Simulation summary

Within DFT-LDA, rocksalt NiO (remark: doubtful) is found to have a mean atomic volume of 8.3 Å^3/atom. When NiO (Fm-3m) is measured, the volume is 9.12 Å³/atom (diffraction).
NaTa2O6 (Fd-3m) was studied in DFT (PBE), where its mean atomic volume equals 16.3 Å^3/atom.
Ta2O5 (Cmmm) was studied in DFT (PBE), where its mean atomic volume equals 14.1 Å^3/atom. When Ta2O5 (Pmmm) is measured, the volume is 12.73 Å³/atom (diffraction).
SiGe (Cm) was studied in DFT (PBEsol), where its mean atomic volume equals 21.4 Å^3/atom.
Within PBE+D3(BJ), HfZrS3Te (Cm) is found to have a mean atomic volume of 23.9 Å^3/atom.
WTiSe4 (Pmma) was studied in GFN1-xTB (tight binding) (remark: doubtful: it relaxed to a cell whose proportions differ from the given one's by over 8%), where its mean atomic volume equals 18.8 Å^3/atom.
Within r2SCAN+rVV10, Mg2SiGeO6 (R3) is found to have a mean atomic volume of 9.2 Å^3/atom.
SnGeSb4Te8 (Cm) was studied in MACE-MPA-0+D3(BJ) (machine-learned potential), where its mean atomic volume equals 31.0 Å^3/atom.
CdZnSn2O6 (R3) was studied in MACE-MPA-0 (machine-learned potential), where its mean atomic volume equals 12.7 Å^3/atom.
hexagonal close-packed Ru was studied in r2SCAN+rVV10, where its mean atomic volume equals 13.4 Å^3/atom. In the lab, it shows a volume of 13.55 Å³/atom (diffraction).
TiFeI6 (R3) was studied in rVV10, where its mean atomic volume equals 34.8 Å^3/atom.
Within DFT (PBEsol), HfNb2CN2 (Immm) is found to have a mean atomic volume of 11.0 Å^3/atom.
SnSiO4 (P-42_1m) was studied in PET-MAD-S 1.6 (machine-learned potential), where its mean atomic volume equals 9.8 Å^3/atom.
Ni3Cl5Br (Cm) was studied in DFT-LDA, where its mean atomic volume equals 18.8 Å^3/atom.
Al2AsP (P-4m2) was studied in MACE-MPA-0 (machine-learned potential), where its mean atomic volume equals 21.9 Å^3/atom.
MoWO6 (P4mm) was studied in DFT (PBE), where its mean atomic volume equals 14.4 Å^3/atom.